## monoclinic Ta4Ge3C in Pm
PET-OMAD-S (machine-learned potential) results
remark: without LO-TO splitting
top zone-centre optical mode: 626 cm^-1

## trigonal HgMg2SeTe2 in P3m1
PBE+D3(BJ) results
remark: without LO-TO splitting
top zone-centre optical mode: 304 cm^-1

## hexagonal ZrNbN2 in P-6m2, under biaxial strain of +1% in the (0001) plane, other dimensions fixed
PBEsol results
remark: without LO-TO splitting
top zone-centre optical mode: 635 cm^-1

## MnP-type NiSi, under biaxial strain of +3% in the (001) plane, other dimensions fixed
GFN1-xTB (tight binding) results
remark: doubtful: it relaxed to a cell whose proportions differ from the given one's by over 8%; without LO-TO splitting
top zone-centre optical mode: 269 cm^-1
expt.: NiSi (Pnma): highest zone-centre phonon 398 cm⁻¹ (film, Raman scattering at room temperature)

## hexagonal ThHg2 in P6_3/mmc, -2.4% equibiaxial strain in (10-10)
r2SCAN results
remark: without LO-TO splitting
top zone-centre optical mode: 135 cm^-1

## tetragonal InGa2P3 in I-4m2, uniaxial strain ∥ [100]: -3.6%, transverse dimensions constant
r2SCAN results
remark: without LO-TO splitting
top zone-centre optical mode: 381 cm^-1

## orthorhombic RbHgSe in Cmcm
MACE-MPA-0 (machine-learned potential) results
remark: without LO-TO splitting
top zone-centre optical mode: 121 cm^-1

## LiNbO3-type LiTaO3, [11-20] axis strained uniaxially by +1.5%
PET-MAD-S 1.6+D3(BJ) (machine-learned potential) results
remark: without LO-TO splitting
top zone-centre optical mode: 910 cm^-1

## graphite (C) in P6_3/mmc
vdW-DF results
remark: without LO-TO splitting
top zone-centre optical mode: 1498 cm^-1
expt.: highest zone-centre phonon 1338 cm⁻¹ (polycrystal, UV Raman)

## ZnSe, +3.6% equibiaxial strain in (001)
PBEsol results
remark: without LO-TO splitting
top zone-centre optical mode: 200 cm^-1
expt.: unstrained ZnSe (zinc blende, F-43m): highest zone-centre phonon 205 cm⁻¹ (powder, 300 K, Raman scattering)

## monoclinic Ba2CdO3 in C2/c
MACE-MPA-0 (machine-learned potential) results
remark: without LO-TO splitting
top zone-centre optical mode: 488 cm^-1

## trigonal ordered Mg0.5Cd0.5Se0.75Te0.25 in P3m1, +1.2% equibiaxial strain in (0001)
SevenNet-0+D3(BJ) (machine-learned potential) results
remark: without LO-TO splitting
top zone-centre optical mode: 292 cm^-1

## tetragonal KMgSb in P4/nmm, under biaxial strain of -4.5% in the (110) plane, other dimensions fixed
LDA results
remark: without LO-TO splitting
top zone-centre optical mode: 291 cm^-1

## trigonal Ga5SbAs6 in P3m1
GFN1-xTB (tight binding) results
remark: without LO-TO splitting
top zone-centre optical mode: 230 cm^-1

## hexagonal La5In3 in P6_3/mcm
r2SCAN results
remark: without LO-TO splitting
top zone-centre optical mode: 124 cm^-1

## trigonal ordered W0.5Mo0.5S0.5Te1.5 in P3m1, -2% equibiaxial strain in (0001)
rev-vdW-DF2 results
remark: without LO-TO splitting
top zone-centre optical mode: 400 cm^-1